First-principles data

CsCl-type cobalt aluminide, (111)-plane biaxial strain: +2.25%, cell clamped out of plane by EAM (force field) -> strain energy 11.15 meV per atom, average in-plane stress (tensile positive) 5.504 GPa
yttrium hexaboride (YB6) (Pm-3m), +4.5% (001) biaxial strain by PET-MAD-S 1.6 (machine-learned potential) -> atomic volume 10.4 Å³/atom
Ag2Au (R-3m) by PBEsol -> in-plane ρ_0 × λ (⊥ c) 8.244 10⁻¹⁶ Ω m², ρλ product along [001] 11.12 10⁻¹⁶ Ω m²
Cu2MoTi (P-6m2) by PBEsol -> wavenumber of the lowest-lying optical phonon at the Brillouin zone centre (negative if imaginary) 77.43 1/cm
Mo2RhPt (P4mm), on the lattice of Ru2RhPt by PBEsol -> calculated E_gap 0.00 eV
wurtzite aluminum nitride (P63mc) by GW (G0W0@PBEsol) -> calculated E_gap 5.76 eV [measured: band gap = 6.28 eV (wurtzite, 300 K)]
cesium hexachlorogermanate (Cs2GeCl6) (Fm-3m) by PET-MAD-S 1.6+D3(BJ) (machine-learned potential) -> formation energy per atom -1.74 eV/atom [measured: formation enthalpy = -1451 kJ/mol, or -1.671 eV/atom (single crystal, 298 K)]
2H-tin disulfide (P-3m1), at a pressure of 6 GPa by PBE+D3(BJ) -> atomic volume 19.9 Å³/atom
AlAsNV (P3m1) by PBEsol (remark: without LO-TO splitting) -> top zone-centre optical mode 599 1/cm
body-centered cubic molybdenum by PBEsol -> electrical resistivity at 300 K 5.3 μΩ cm [measured: resistivity = 5.2 μΩ cm (293 K)]
TiPdGe (F-43m) by PET-OMat-S (machine-learned potential) -> Voigt–Reuss–Hill shear modulus 55.38 GPa, VRH Young's modulus 146.2 GPa, elastic modulus C11 181.4 GPa, elastic modulus C12 111.8 GPa, elastic modulus C44 75.59 GPa, Poisson's ratio (Hill) 0.320
CuLi (P4/mmm) by PBEsol -> atomic volume 12.3 Å³/atom
rock salt niobium carbide, +1.6% (001) biaxial strain by PET-OMat-S (machine-learned potential) -> strain energy 11.08 meV per atom, average in-plane stress (tensile positive) 9.366 GPa
AlMoTaW (F-43m) by PBEsol -> calculated density 12.83 g/cc, mean nearest-neighbor separation 2.737 angstrom, lattice constant a 6.320 angstrom, mean distance d_avg of the 8 nearest atoms from the Ta site 2.737 angstrom
Ge2Ru2Y (I4/mmm) by PET-OMAD-S (machine-learned potential) -> atomic volume 17.3 Å³/atom [measured: volume = 17.56 Å³/atom (diffraction)]
calcium digermanide (CaGe2) (P-3m1) by LDA -> atomic volume 21.8 Å³/atom